sX-LDA run on C₇H₆N₂ (P2₁), at 1 gigapascals finished: calculated smallest direct gap = 4.047 eV
LDA run on Na₂GeN₂ (C2/m) finished: calculated smallest direct gap = 0.559 eV
HSE run on Pb5HgSe6 (C2/m), +1.5% biaxial strain in the (001) plane, other dimensions held finished: calculated smallest direct gap = 1.330 eV, energy relative to the unstrained cell = 3.928 meV/atom, mean in-plane stress, positive in tension = 1.459 GPa
HSE run on In₄GaB₂P₇ (Imm2), (010) in-plane biaxial strain of +2% finished: calculated smallest direct gap = 1.080 eV, median energy of the optical transitions = 4.920 eV
DD-PBE0 run on AlSH (P1), same cell size and shape as GaSH finished: calculated smallest direct gap = 4.046 eV
GGA-PBEsol run on ordered BeS₀.₅Se₀.₅ (I4̄2d), (100) in-plane biaxial strain of -1% finished: calculated smallest direct gap = 2.499 eV
GW (G₀W₀@PBEsol) run on Cd₃S₂Te (Cm), (001) in-plane biaxial strain of +3% finished: calculated smallest direct gap = 1.045 eV
HSE03 run on ordered In₀.₅Al₀.₅As₀.₇₅Sb₀.₂₅ (Fmm2) finished: calculated smallest direct gap = 1.000 eV, hole mass (harmonic mean over directions) = 0.151 m_e
N12 run on Cd₃Zn₃S₂Se₄ (P3m1) finished: calculated smallest direct gap = 0.930 eV
rev-vdW-DF2 run on moly disulfide (P6̄m2), +3% biaxial strain in (0001), no Poisson relaxation finished: calculated smallest direct gap = 1.390 eV
HSE06+D3 run on elemental phosphorus (R3̄m), under uniaxial strain of +1.2% in the [0001] direction finished: calculated smallest direct gap = 4.135 eV, energy relative to the unstrained cell = 0.064 meV/atom, uniaxial stress, positive in tension = 0.100 GPa; vs measured: unstrained P (black phosphorus, Cmce): band gap 0.3 eV (direct)
HSE06+D3 run on C₆Br₄O₆Ru₂ (C2/m), at 2 gigapascals finished: calculated smallest direct gap = 3.509 eV
r2SCAN50 run on Tl₂SnSeTe (P2₁/m), same cell size and shape as K₂SnSeTe finished: calculated smallest direct gap = 2.577 eV, median energy of the optical transitions = 5.184 eV
GW (G₀W₀@HSE06) run on Ge₄SiC₃ (Pmm2) finished: calculated smallest direct gap = 1.312 eV
LDA run on HfSn₂PtS₈ (P2/m), same cell size and shape as HfSn₂PtSe₈ finished: calculated smallest direct gap = 0.682 eV
GLLB-SC run on Ba₂TiSnO₆ (Fm3̄m) finished: calculated smallest direct gap = 5.269 eV
HSE run on Na2TlNbO4 (I-42m), +1% biaxial strain in the (110) plane finished: calculated smallest direct gap = 4.716 eV, hole mass (harmonic mean over directions) = 2.264 m_e
non-SCC DFTB+LJ (tight binding) run on C₂₄H₁₆ (P2₁), at 2 gigapascals finished: calculated smallest direct gap = 1.632 eV; vs measured: C24H16 (P21): optical gap 2.21 eV (film, UV-vis absorption onset)
HSE run on Pb₂SnSTe₂ (I4/mmm) finished: calculated smallest direct gap = 0.584 eV
HSE06+D3(BJ) run on C18H12N2O2 (P-1) finished: calculated smallest direct gap = 1.912 eV; vs measured: C18H12N2O2 (P-1): optical gap 2.1 eV (film, UV-Vis absorption onset)
HSE run on LiIn₅S₄Se₄ (P4̄2m), under uniaxial strain of +1% in the [110] direction finished: calculated smallest direct gap = 2.100 eV
r²SCAN run on NaPbLaBr₆ (P3) finished: calculated smallest direct gap = 3.481 eV
HSE run on Be₃CdS₄ (P4̄3m), same cell size and shape as Be₃ZnS₄ finished: calculated smallest direct gap = 4.043 eV
HSE06+D3 run on SO2 (P21), at 1.5 GPa finished: calculated smallest direct gap = 4.642 eV